Calculated properties

Co2C in Pnnm, +1.2% uniaxial strain along [100]
functional: HSE06 hybrid DFT
density of states N(E) averaged over approximately EF ± 0.2 eV: 0.477 states/eV per atom
strain energy per atom: 0.959 meV/atom
σ_uniaxial (tensile > 0): 3.096 GPa

AgZnSn in F-43m
functional: r2SCAN meta-GGA
density of states N(E) averaged over approximately EF ± 0.2 eV: 0.335 states/eV per atom
Fermi velocity averaged over the Fermi surface: 11.84 10⁵ m/s
Drude plasma energy ħω_p averaged over directions: 7.852 eV
orientation-averaged ρλ product: 10.03 10⁻¹⁶ Ω m²

ordered AuGa₀.₂₅Al₀.₇₅ in P4/mmm, with the lattice vectors of Rh₄GaAl₃
functional: r2SCAN meta-GGA
density of states N(E) averaged over approximately EF ± 0.2 eV: 0.274 states/eV per atom

Ba2CuO2F2 in I4/mmm
functional: r²SCAN+D3(BJ)
density of states N(E) averaged over approximately EF ± 0.2 eV: 0.105 states/eV per atom

Co2FeSi in Fm-3m, +1.5% biaxial strain in the (001) plane
functional: WC
density of states N(E) averaged over approximately EF ± 0.2 eV: 1.159 states/eV per atom
Fermi velocity averaged over the Fermi surface: 2.141 10⁵ m/s
spin polarization P close to the Fermi level: -67.25 %
maximum local spin moment: 2.741 μB
measured: unstrained Co2FeSi (L2_1 full Heusler, Fm-3m): ordered moment 2.6 μB (for Fe, 300 K, XMCD at L2)

VRuAgZn in F-43m, with the lattice vectors of VRuRhZn
functional: EV93
density of states N(E) averaged over approximately EF ± 0.2 eV: 0.880 states/eV per atom
Fermi velocity averaged over the Fermi surface: 2.992 10⁵ m/s
spin polarization P close to the Fermi level: 26.25 %
maximum local spin moment: 1.108 μB

Hf₃NbCN₃ in Pm-3m
functional: r2SCAN meta-GGA
density of states N(E) averaged over approximately EF ± 0.2 eV: 0.328 states/eV per atom

ordered Al₀.₅In₀.₅P₀.₂₅As₀.₇₅ in C2/m
functional: SOGGA
density of states N(E) averaged over approximately EF ± 0.2 eV: 0.408 states/eV per atom

AuCu2Ag in Pmmm
functional: DFT (PBEsol)
remark: doubtful: the average over energy may be far from the value at the Fermi level itself, and can even change the other way
density of states N(E) averaged over approximately EF ± 0.2 eV: 0.284 states/eV per atom

HfRuNiZn in Pmmm
functional: optPBE-vdW
density of states N(E) averaged over approximately EF ± 0.2 eV: 0.208 states/eV per atom
Fermi velocity averaged over the Fermi surface: 4.404 10⁵ m/s

Ta₄SnC₂As in P-6m2
functional: WC
density of states N(E) averaged over approximately EF ± 0.2 eV: 0.400 states/eV per atom

FePt₃B₂ in Fmm2
functional: r2SCAN meta-GGA
density of states N(E) averaged over approximately EF ± 0.2 eV: 0.507 states/eV per atom
spin polarization P close to the Fermi level: -35.85 %
maximum local spin moment: 3.021 μB

NbZn2 in Immm, on the lattice of NbPd2
functional: HSE06 hybrid DFT
density of states N(E) averaged over approximately EF ± 0.2 eV: 0.852 states/eV per atom
Fermi velocity averaged over the Fermi surface: 3.390 10⁵ m/s

Hf₂TiVN₂ in Pm
functional: revTPSS
density of states N(E) averaged over approximately EF ± 0.2 eV: 0.462 states/eV per atom

WC-type ruthenium monoboride
functional: r2SCAN meta-GGA
density of states N(E) averaged over approximately EF ± 0.2 eV: 0.260 states/eV per atom
Fermi velocity averaged over the Fermi surface: 7.050 10⁵ m/s
modulus of rigidity (Hill average): 192.5 GPa
Hill-averaged Young's modulus: 482.1 GPa
elastic stiffness coefficient c11: 562.5 GPa
elastic stiffness coefficient c12: 191.0 GPa

GaB₂NSb₂ in P3m1
functional: AM05
density of states N(E) averaged over approximately EF ± 0.2 eV: 0.086 states/eV per atom

MgZrIrCo in F-43m
functional: DFT-LDA
density of states N(E) averaged over approximately EF ± 0.2 eV: 0.367 states/eV per atom
Fermi velocity averaged over the Fermi surface: 3.351 10⁵ m/s

NbMo₂Se₂Te₄ in P3m1, at 4.5 gigapascals
functional: r²SCAN+SOC
density of states N(E) averaged over approximately EF ± 0.2 eV: 0.419 states/eV per atom

Y2AgSi in Fm-3m, on the lattice of La2AgSi
functional: DFT (PBEsol)
density of states N(E) averaged over approximately EF ± 0.2 eV: 0.917 states/eV per atom
Fermi velocity averaged over the Fermi surface: 2.784 10⁵ m/s

Ta₂NbWCu₂ in Cmmm, with the lattice vectors of Ta₂NbWRu₂
functional: LDA+SOC
density of states N(E) averaged over approximately EF ± 0.2 eV: 0.626 states/eV per atom

Nb₃Ti₃Ge₂Si in P-62m
functional: r²SCAN+D3(BJ)+SOC
density of states N(E) averaged over approximately EF ± 0.2 eV: 0.701 states/eV per atom

ordered Ta₀.₅Nb₀.₅Pd in P4mm
functional: DFT-LDA
density of states N(E) averaged over approximately EF ± 0.2 eV: 0.701 states/eV per atom
Fermi velocity averaged over the Fermi surface: 3.901 10⁵ m/s

MgHfRuPt in F-43m
functional: r2SCAN meta-GGA
density of states N(E) averaged over approximately EF ± 0.2 eV: 0.113 states/eV per atom
orientation-averaged ρλ product: 66.12 10⁻¹⁶ Ω m²

Ag₅Pd in R32, with the lattice vectors of Ag₅In
functional: DFT (PBEsol)
density of states N(E) averaged over approximately EF ± 0.2 eV: 0.298 states/eV per atom